Relaxed structures from a DFT study of BP (F-43m) with O on 6.25% of the P sites (2.7×10²¹ cm⁻³); periodic array of neutral dopants, at the undoped r2SCAN lattice

They can include metastable forms, forms that only their symmetry keeps from distorting, and reference structures, such as a clean host or a free molecule. Many lattices were held, and may come from another functional.

A doped cell (B16P15O, net moment 1 μB), relaxed in r2SCAN on the undoped crystal's lattice:
{"group": "R3m", "cell": {"a": 12.83, "c": 7.857}, "sites": [["B", "3a", 0, 0, 0.2166], ["B", "9b", 0.0842, 0.1685, 0.9169], ["B", "9b", 0.1477, 0.0739, 0.5871], ["B", "9b", 0.1672, 0.3344, 0.5822], ["B", "18c", 0.0029, 0.2518, 0.2505], ["O", "3a", 0, 0, 0.5559], ["P", "9b", 0.0838, 0.1675, 0.1656], ["P", "9b", 0.165, 0.0825, 0.8356], ["P", "9b", 0.1672, 0.3344, 0.8324], ["P", "18c", 0.0017, 0.2455, 0.5003]]}
